With r2SCAN0, we obtain for chalcopyrite AgInS2 (I-42d) a calculated largest E_g near the Fermi energy of 2.543 eV and a calculated HOMO-LUMO gap of 2.543 eV. Experimentally, it has a band gap of 1.9 eV (chalcopyrite, direct, at unspecified low temperature, electroreflectance). Calculations on a neutral As vacancy (8-fold site) in K7TaAs4 (Pmn21) (24-atom cell) with DFT (LDA) (remark: doubtful) yield a calculated largest E_g near the Fermi energy of 0.260 eV. In experiments on undoped K7TaAs4 (Pmn21), the band gap is 1.8 eV. With hybrid DFT (HSE06), we obtain for ζ-niobium(V) oxide a calculated largest E_g near the Fermi energy of 4.062 eV and a calculated HOMO-LUMO gap of 4.062 eV. As measured, Nb2O5 (amorphous) has a band gap of 3.4 eV. With DFT (LDA), we obtain for Ti substituting for In in InAlSe3 (Cc) (1 in 6) a calculated largest E_g near the Fermi energy of 0.864 eV and a calculated HOMO-LUMO gap of 0.000 eV. Calculations on ordered Ge₀.₈Si₀.₂ (Cm) with hybrid DFT (HSE06) yield a calculated largest E_g near the Fermi energy of 0.973 eV and a calculated HOMO-LUMO gap of 0.973 eV. Measurements on Ge0.8Si0.2 (diamond, random alloy, Fd-3m) find a band gap of 0.85 eV (300 K). Calculations on PbGe₂Br₆ (R3̄m) with HLE16 yield a calculated largest E_g near the Fermi energy of 2.992 eV and a calculated HOMO-LUMO gap of 2.992 eV. With vdW-DF-cx, we obtain for Bi substituting for Sn (site 1 of 3) in Sn5S8Se2 (P-3m1) (1 in 15) (remark: doubtful) a calculated largest E_g near the Fermi energy of 0.518 eV. As measured, undoped SnS1.6Se0.4 (alloy, P-3m1) has an optical gap of 1.9 eV (300 K, piezoreflectance). Calculations on a neutral As vacancy (site 1 of 4) in In3PAs2 (P3m1) (48-atom cell) with HISS yield a calculated largest E_g near the Fermi energy of 0.359 eV and a calculated HOMO-LUMO gap of 0.000 eV. In the lab, undoped In3PAs2 (alloy, F-43m) shows a band gap of 0.7 eV (0 K, transmission edge and photoluminescence).